Computed values

Formula  Space group  System  experiment  Method  Result
CdZn2S3  I-4m2  biaxial ε∥ = +1.5%, (001) plane  -  SCAN  mean electron mass 0.18 m_e
2H-WS2  P63/mmc  -3% uniaxial strain along [1-100]  unstrained WS2 (P63/mmc): smallest direct gap 1.97 eV (spectroscopic ellipsometry)  HLE16  calculated smallest direct gap 1.767 eV
Cs2HgGeCl6  Fm-3m  -  -  PET-MAD-S 1.6 (machine-learned potential)  volume 29.7 Å³/atom
RhAu3  Pm-3m  -  -  SCAN+rVV10  volume 16.0 Å³/atom
Cd2Mg2ZnSe5  R3m  -  -  PET-MAD-S 1.6 (machine-learned potential)  energy of formation -1.05 eV/atom
Ag3TiF7  R3m  -  -  GGA-PBEsol  elastic constant C33 108.8 GPa; elastic constant C44 18.50 GPa; Poisson's ratio (Hill average) 0.405; longitudinal speed of sound in a polycrystal 3.987 km/s; transverse speed of sound in a polycrystal 1.590 km/s; elastic Debye temperature 227.9 K
W  -  +0.5% axial strain in the [111] direction  unstrained W (Im-3m): volume 15.85 Å³/atom (diffraction)  GFN1-xTB (tight binding)  volume 17.1 Å³/atom
In6NP4As  R3  biaxially strained by +2% in the (0001) plane, cell otherwise fixed  -  r²SCAN  lowest optical phonon at the zone centre (negative if imaginary) 56.60 cm⁻¹